Calculated properties

Calculations on a sheet of ordered VS$_{1.5}$Se$_{0.5}$ with DFT-PBEsol yield a net magnetization of 0.26 μB per atom. Calculations on 10H-zinc sulphide (uniaxial strain ε = +4.5% along [0001]) with DFT-PBE yield a lattice constant a of 3.813 angstrom, a unit cell dimension c of 32.86 angstrom, a density ρ of 3.911 g/cc, a mean nearest-neighbor separation of 2.367 angstrom, a smallest first-neighbour distance of sulfur of 2.366 angstrom and a maximum distance from S to its first-shell neighbors of 2.420 angstrom. In the lab, unstrained ZnS (phase not stated) shows a density of 4.08 g/cm³ (CVD material). In the lab, unstrained ZnS (wurtzite 10H, P63mc) shows a = 3.824, c = 31.2 Å. Calculations on palladium (space group Im$\bar{3}$m) with PW91 yield a volume of 15.4 Å3/atom. As measured, Pd (Fm-3m) has a volume of 14.71 Å³/atom (diffraction). Calculations on B3 aluminum antimonide (at the lattice parameters of GaSb) with DFT-PBE yield a Poisson's ratio (Voigt–Reuss–Hill average) of 0.259, a v$_L$ (polycrystal) of 4.654 km s⁻¹, a transverse wave speed c$_T$ in a polycrystalline solid of 2.655 km s⁻¹ and a θ$_D$ from elastic constants of 282.7 K. As measured, unstrained AlSb (F-43m) has a longitudinal speed of sound of 4.85 km/s (298 K) and a transverse speed of sound of 2.84 km/s. As measured, unstrained AlSb (zincblende, F-43m) has a Poisson's ratio of 0.33 and a Debye temperature of 292 K (300 K). Calculations on ordered Zr$_{0.75}$Hf$_{0.25}$O$_2$ (space group P4/mmm) with DFT-PBE yield a calculated bandgap of 3.38 eV. With DFT-r2SCAN, we obtain for KBi2 (space group Fd-3m) a density ρ of 6.991 g/cc, a mean nearest-neighbor separation of 3.567 angstrom, a lattice constant a of 9.541 angstrom and a mean K-site bond distance (CN = 16) of 3.999 angstrom. As measured, it has a = 9.52 Å (cF24). Calculations on simple cubic antimony (pressurized to 3 GPa) with DFT (LDA) yield a volume of 27.2 Å3/atom. In the lab, Sb (Pm-3m) at ambient pressure shows a volume of 31.55 Å³/atom (diffraction). Calculations on Na2WO4 (space group Fd-3m) with DFT-r2SCAN yield a reciprocal of the direction-averaged inverse hole effective mass of 5.055 m0.